MACE-MPA-0 (machine-learned potential) predicts that HgCdSTe in R3m (remark: without LO-TO splitting) has a highest optical phonon frequency at Γ of 245 cm-1.

HSE predicts that BaAu2P4 in #70 ((010) plane strained biaxially by -1%) has an atomic volume of 23.2 A^3/atom. When unstrained BaAu2P4 (Fddd) is measured, the volume is 22.54 Å³/atom (293 K, diffraction).

HSE predicts that NaBaScWO6 in F-43m has a calculated smallest valence-to-conduction band gap at the same k-point of 3.775 eV.

GGA-PBEsol predicts that Cs4BaSr3Bi4 in #121 ((001) plane strained biaxially by +1.6%) has a lowest q = 0 optical phonon frequency ν_opt (minus sign if imaginary) of 22.54 cm-1.

HSE gives Pt4Sb in I4/m a ΔH_f of -0.22 eV/atom.

LDA predicts that AgMgCuSe2 in #13 (remark: doubtful: it includes the strain energy of another functional's geometry) has a ΔH_f of -0.36 eV/atom.

MACE-MPA-0+D3(BJ) (machine-learned potential) gives Cs2Rb2K3NaS4 in #42 a polycrystalline transverse sound velocity of 1.687 km/s and a θ_D from the mean sound velocity of 175.8 K.

PET-OMAD-S+D3(BJ) (machine-learned potential) predicts that Bi2Se2Te in #8 has a frequency of the highest optical mode at Γ in the computed cell of 164.8 cm-1.